Ga3In5S8 in Pm by SCAN (remark: doubtful: it includes the strain energy of another functional's geometry) => formation energy from the elements -0.68 eV atom⁻¹
CoCu2 in P-3m1 by EAM (force field) => softest optical mode frequency at q = 0 (negative if unstable) 94.33 cm^-1
ZrCo2Ge3 in I4/mmm, -3% biaxial strain in the (001) plane by OFR2 => average DOS within approximately ±0.4 eV of the Fermi level 0.643 states/eV per atom
VTa5Si4 in P4/m by PET-OMat-S (machine-learned potential) => incompressibility 202 GPa
Cu4I3Cl in P-43m, -1.5% biaxial strain parallel to (001), zero out-of-plane strain by GFN1-xTB (tight binding) => hole conductivity effective mass (directional harmonic mean) 0.991 mₑ, ΔE vs. the undeformed cell 4.559 meV atom⁻¹, mean in-plane stress σ_∥ (positive = tensile) -1.840 GPa
Sn7Fe7F34 in C2/m by MACE-MPA-0 (machine-learned potential) (remark: not the ground state) => softest optical mode frequency at q = 0 (negative if unstable) -42.48 cm^-1
ScGe3O6H3 in R3m, at 3 GPa by r²SCAN => atomic volume 12.7 Å³/atom
C5FeO5 in C2/c, pressurized to 1 GPa by r2SCAN+D3(BJ) (remark: doubtful) => hole conductivity effective mass (directional harmonic mean) 5.750 mₑ
chalcopyrite AlAgS2, (100)-plane biaxial strain: -2% by r²SCAN => atomic volume 20.9 Å³/atom [measured: unstrained AlAgS2 (I-42d): volume 20.80 Å³/atom (diffraction)]
PdPtFe6 in C2/m, C2/m site ordering by MACE-MPA-0 (machine-learned potential) => formation energy from the elements -0.01 eV atom⁻¹
TiMo2Cu in P4mm by PBEsol+SOC => average DOS within approximately ±0.2 eV of the Fermi level 0.925 states/eV per atom, average Fermi velocity 2.456 10⁵ m/s
Sr2Sb2O7 in Cmcm by PBEsol => atomic volume 14.0 Å³/atom
BaCaCu2As2 in P-3m1 by PET-OMAD-S (machine-learned potential) => incompressibility 61 GPa
NiTaTiGe5 in P4/mmm by WC => average DOS within approximately ±0.2 eV of the Fermi level 0.576 states/eV per atom
Sn4CdS4Te in I4/m by SevenNet-l3i5 (machine-learned potential) => atomic volume 25.7 Å³/atom
Au2PBi in I-42d, fixed In2PBi cell by LDA => average DOS within approximately ±0.2 eV of the Fermi level 0.833 states/eV per atom